Compound & Space group & Case & Functional & Cell volume per atom [Å^3/atom] & experimental value \\
\hline
Ti2CN & I41/amd & - & PET-OMat-S (machine-learned potential) & 10 & - \\
Ga₅B₃N₆As₂ & P3m1, trigonal & - & DFT-PBEsol & 12 & - \\
CaMg₂In₂N₄ & Cm, monoclinic & - & DFT-PBEsol & 14 & - \\
In₄AsPSb₂ & I-4, tetragonal & - & DFT (LDA) & 30 & - \\
BaH₂ & Pnma, orthorhombic & - & DFT (LDA) & 17 & volume = 18.54 Å³/atom (diffraction) \\
Ga₃AlAs₂Sb₂ & P3m1, trigonal & (11-20) plane strained biaxially by -3% & DFT (LDA) & 24 & - \\
CaIn₂SnO₆ & R3, rhombohedral & under an applied pressure of 9 GPa & r²SCAN+SOC & 12 & - \\
InCoF₆ & R-3, rhombohedral & - & DFT-PBEsol & 13 & - \\
Ag6N2O6SeS & R3 & - & SevenNet-l3i5+D3(BJ) (machine-learned potential) & 14 & - \\
Zn₂Ga₂O₅ & R3m, rhombohedral & (10-10) plane strained biaxially by +1.5% & DFT-PBEsol & 11 & - \\
Cu₄Sn & I4/m, tetragonal & - & DFT-PBEsol & 13 & - \\
Ge₂N₂O & Cmc2₁, orthorhombic & [010] axis strained uniaxially by +3% & DFT-PBEsol & 14 & unstrained Ge2N2O (Cmc21): volume = 13.68 Å³/atom (diffraction) \\